DFT results

NiAg3Al6 (Pnnm, No. 58) by r2SCAN meta-GGA -> Ni–Al nearest-neighbor distance 2.43 Å, Ag–Al nearest-neighbor distance 2.61 Å
Ba3Rh2Au2 (C2/m) by r2SCAN meta-GGA -> C44 16.9 GPa, C55 19.7 GPa, C66 14.1 GPa, C15 4.9 GPa, C25 0.6 GPa, C35 8.2 GPa
La4PdIn3 (P4/mmm, No. 123) by r2SCAN meta-GGA -> interband imaginary permittivity ε″ at 3 eV 9.9, interband imaginary permittivity ε″ at 5 eV 7.9
La2Pd5Zn5 (Pmmm) by r2SCAN meta-GGA -> intensity reflection coefficient at 450 nm 44 %, intensity reflection coefficient at 550 nm 50 %, intensity reflection coefficient at 633 nm 58 %, intensity reflection coefficient at 650 nm 60 %
RbSc(CO3)2 (C2/c) by r2SCAN meta-GGA -> energy separation between the two highest valence bands 0.00 eV
Ni21Pt2B6 (Fm-3m, No. 225) by r2SCAN + SOC -> total spin magnetisation (μ₀M_spin) 0.13 T
BiSnF7 (P21/c, No. 14) by r2SCAN meta-GGA -> occupation n_5p per Sn atom 0.6, barycentre of the filled part of the Sn 5p band referenced to the valence band edge Ev -4.14 eV, occupation n_2p per F atom 5.6, barycentre of the filled part of the F 2p band referenced to the valence band edge Ev -2.61 eV
hexagonal GST225 by r2SCAN+rVV10 -> lightness in the CIE L*a*b* color space 87, CIE a* 0.00, CIELAB yellow-blue coordinate b* -2, chroma (C*ab) 2
K2HgReCl8 (P2/m, No. 10) by r2SCAN+rVV10 -> separation of the two highest valence bands in the VBM spin channel 0.02 eV
SrLa3Mn4O12 (Im-3m, No. 229) by HSE06 hybrid DFT -> theoretical band-gap energy 0.00 eV
CaTiN2 (R-3m, No. 166) by r2SCAN meta-GGA -> r2SCAN gap without SOC 0.26 eV
Sr2InSn4 (P21/m, No. 11) by r2SCAN meta-GGA -> occupation n_5p per Sn atom 2.9, occupied Sn 5p band center relative to the Fermi level -2.53 eV
Li2PdCl5 (Cmcm, No. 63) by r2SCAN+rVV10 -> Re εr at 633 nm wavelength 5.1, absorptive part ε2 of the complex permittivity for 633 nm light 2.0
spinel manganese(II) chromite by r2SCAN+U -> bulk elastic modulus 187 GPa [expt.: bulk modulus = 212 GPa (powder, 300 K, synchrotron XRD in helium-loaded diamond-anvil cell)]
La4CoZn3 (P4/mmm, No. 123) by r2SCAN meta-GGA -> Re εr at 633 nm wavelength -1.5, absorptive part ε2 of the complex permittivity for 633 nm light 20
Ba2CaRe2N6 (C2/m, No. 12) by HSE06 hybrid DFT -> theoretical band-gap energy 2.85 eV